TiPt4Al [Cmmm, no. 65] (biaxially strained by +3% in the (001) plane) was studied in DFT-PBEsol (remark: without LO-TO splitting), where its highest-frequency Γ mode without LO–TO splitting equals 364 cm-1.

Within PBEsol+U, CaLaPd2Sb2 [P-3m1] (on the lattice of BaLaPd2Sb2) is found to have a calculated bandgap of 0.00 eV.

Within PBEsol+D3(BJ), germanium tetrafluoride [I-43m, no. 217] (at 2 gigapascals) (remark: without LO-TO splitting) is found to have a highest-frequency Γ mode without LO–TO splitting of 720 cm-1.

In5N2P2As [R3m, no. 160] (biaxially strained by +0.8% in the (0001) plane) was studied in PET-MAD-S 1.6 (machine-learned potential), where its lowest optical-branch frequency at the BZ center (negative for an imaginary mode) equals 34.54 cm-1.

GaBP2 [P-4m2] was studied in PET-OMat-S (machine-learned potential), where its G_Hill equals 75.58 GPa, its Hill-averaged Young's modulus equals 184.6 GPa, its second-order elastic constant C11 equals 213.3 GPa, its second-order elastic constant C12 equals 39.64 GPa, its second-order elastic constant C13 equals 69.79 GPa and its second-order elastic constant C33 equals 208.9 GPa.

Ta2PtAl3 [P63/mmc] was studied in EAM (force field) (remark: doubtful: it relaxed to a cell whose proportions differ from the given one's by over 8%), where its volume per atom equals 16.9 A^3/atom.

Measurements on unstrained In (I4/mmm) find a plasma energy of 10.9 eV (unrestricted Drude plus two-Lorentz fit). bct indium (-2% strain applied along the [001] axis) was studied in DFT (LDA), where its near-Fermi-level density of states (DOS, window half-width ≈ 0.2 eV) equals 0.447 states/eV per atom, its average Fermi velocity equals 14.65 10⁵ m/s, its free-carrier plasma energy averaged over all directions equals 10.43 eV, its free-carrier plasma energy in the ab plane equals 10.37 eV, its c-axis unscreened plasma energy equals 10.54 eV and its direction-averaged ρλ equals 7.169 10⁻¹⁶ Ω m².

Cd4SSe2Te [R3m, no. 160] (biaxially strained by -1% in the (10-10) plane) was studied in Stillinger-Weber (force field) (remark: without LO-TO splitting), where its highest-frequency Γ mode without LO–TO splitting equals 355 cm-1.

Within DFT-HSE06, BeCd3Te4 [Amm2, no. 38] is found to have a calculated bandgap of 1.84 eV.

Within PET-MAD-S 1.6 (machine-learned potential), Ca2Br7Cl [P1, no. 1] is found to have a ΔEf of -1.51 eV per atom.

Within DFT-HSE06, NaFeO6I [P312] is found to have a lattice parameter along the a axis of 4.968 Å, a unit-cell parameter c of 5.260 Å, a ρ_calc of 4.457 g/cm^3 and a mean nearest-neighbour distance of 1.937 Å.

Cu2GaScTe4 [I-4] was studied in DFT-HSE06, where its calculated bandgap equals 1.45 eV.

Within optB88-vdW, HfZr2CN2 [I4mm] is found to have a near-Fermi-level density of states (DOS, window half-width ≈ 0.2 eV) of 0.266 states/eV per atom.

FeMo5Ge2 [P-4m2, no. 115] was studied in DFT-PBEsol, where its spin polarisation of the electronic states near the Fermi level equals 6.75 %, its G_Hill equals 105.8 GPa, its Hill-averaged Young's modulus equals 276.4 GPa, its maximum phonon frequency at Γ (simulation cell) equals 289.2 cm-1, its maximum site-projected spin moment equals 1.558 Bohr magnetons and its enthalpy of mixing ΔH_mix from the Pm-3n end members Fe3Ge and Mo3Ge equals 88.77 meV atom⁻¹.

Within DFT-HSE06, InGaAl2Sb4 [Cm, no. 8] is found to have a calculated minimum vertical band gap of 1.037 eV, an orientationally averaged effective hole mass (harmonic average) of 0.162 mₑ, a G_Hill of 30.60 GPa, a Hill-averaged Young's modulus of 76.78 GPa, a νH of 0.254 and an empirically predicted hardness HV of 4.621 GPa.

Within DFT-r2SCAN, pyrochlore lutetium hafnate [Fd-3m, no. 227] is found to have a static relative permittivity of 58.0.

Within DFT-PBEsol, BaSrLa2Au8 [Immm, no. 71] is found to have a volume per atom of 24.8 A^3/atom.

Within DFT-PBEsol, Al3PSb2 [I-4m2] (-1% biaxial strain in the (110) plane) is found to have a volume per atom of 25.8 A^3/atom.

Within DFT-r2SCAN, rhodium aluminide [R-3m, no. 166] is found to have a volume per atom of 13.2 A^3/atom.

Mo2GaC [P-6m2, no. 187] was studied in DFT-HSE06 (remark: doubtful: it includes the strain energy of another functional's geometry), where its ΔEf equals -0.06 eV per atom.

Within r2SCAN+rVV10, LaRuGe3 [I4mm] is found to have a ΔEf of -0.68 eV per atom.

Si3GeO8 [P1, no. 1] was studied in HSE06+BSE, where its lowest direct exciton binding energy equals 1.632 eV, its lowest dipole-allowed exciton energy equals 5.734 eV and its index of refraction at 589 nm (excitons included) equals 1.563.

Within DFT-PBEsol, K2MgSiS4 [I-42m, no. 121] is found to have a lowest optical-branch frequency at the BZ center (negative for an imaginary mode) of 87.34 cm-1, a mean clamped-ion dielectric constant of 4.253, a directionally averaged long-wavelength refractive index of 2.062 and a birefringence (ne − no) of 0.108.

Within PET-MAD-S 1.6+D3(BJ) (machine-learned potential), MgAl2Se4 [R-3m, no. 166] is found to have a mean κ_lat (T = 300 K) of 11.39 W m⁻¹ K⁻¹, a κ_lat ⊥ c at room temperature of 16.22 W m⁻¹ K⁻¹, a phonon thermal conductivity along the c-axis at room temperature of 1.738 W m⁻¹ K⁻¹ and a Tr(κL)/3 at room temperature with zero isotopic mass variance of 12.18 W m⁻¹ K⁻¹.